| Formula | Space group | System | experimental value | Method | Remark | Result |
|---|---|---|---|---|---|---|
| SrCa2Te3 | P-3m1, #164 | P dopant on a Te site (next to 6 Ca), 8.33% P | - | HSE | doubtful: differences from other cells or methods may come from unequal k-meshes, smearings or other settings | largest local spin magnetic moment μ_spin 0.631 Bohr magnetons |
| Na6CoSe4 | P63mc | - | - | GAM | - | largest local spin magnetic moment μ_spin 2.236 Bohr magnetons |
| Fe4CoGe2 | R-3m | neutral Co-on-Fe antisite (next to 3 Co, 7 Fe and 4 Ge), 28-atom cell | - | HSE | - | largest local spin magnetic moment μ_spin 3.035 Bohr magnetons |
| Ba3IrO7 | P4/mbm, #127 | (100) surface, 7.8 Å film | - | HISS | - | largest local spin magnetic moment μ_spin 0.976 Bohr magnetons |
| Sr3Fe3Si2SbO14 | P321, #150 | - | ordered moment = 4.31 μB (for Fe, 1.8 K, neutron powder diffraction) | GGA-PBEsol | not the ground state | largest local spin magnetic moment μ_spin 3.726 Bohr magnetons |
| Li4MoO5 | P-1, #2 | Br dopant on an O site (site 2 of 5), 1 in 20 | - | DD-PBE0 | doubtful: differences from other cells or methods may come from unequal k-meshes, smearings or other settings | largest local spin magnetic moment μ_spin 0.564 Bohr magnetons |
| MgCuHfO4 | Imma | - | - | HSE | - | largest local spin magnetic moment μ_spin 0.804 Bohr magnetons |
| LiMgFeO3 | C2, #5 | - | - | PBEsol+SOC | - | largest local spin magnetic moment μ_spin 3.809 Bohr magnetons; largest absolute orbital contribution to an atom's magnetic moment 0.025 Bohr magnetons |
| CaFeTeO6 | P312, #149 | - | - | r²SCAN | - | largest local spin magnetic moment μ_spin 3.402 Bohr magnetons |
| CoAl2TeO8 | Cmmm, #65 | (100) surface, 9.2 Å film | - | HSE12s | - | largest local spin magnetic moment μ_spin 2.597 Bohr magnetons |
| VAlO3 | P21/m, #11 | (100) surface, 9.8 Å film | - | r2SCAN+D3(BJ)-ATM | not the ground state | largest local spin magnetic moment μ_spin 1.695 Bohr magnetons |
| Cu3Nb2O8 | P-1, #2 | In dopant on a Cu site (site 1 of 2), 1 in 6 | - | GGA-PBEsol | not the ground state | largest local spin magnetic moment μ_spin 0.584 Bohr magnetons |
| Sr3Fe2GaO9 | P-3m1, #164 | - | - | HISS | - | largest local spin magnetic moment μ_spin 3.463 Bohr magnetons |
| H4CoO2Br2 | C2/m, #12 | - | - | r²SCAN | - | largest local spin magnetic moment μ_spin 2.575 Bohr magnetons |
| SrH2S2 | P-3m1 | neutral Sr vacancy, 45-atom cell | - | r2SCAN+rVV10 | doubtful: the result may have an error that comes from the set-up or the analysis | largest local spin magnetic moment μ_spin 0.064 Bohr magnetons |
| Ag2RuBr6 | - | neutral Ru vacancy in a sheet, 36-atom cell | - | r²SCAN | - | largest local spin magnetic moment μ_spin 1.183 Bohr magnetons |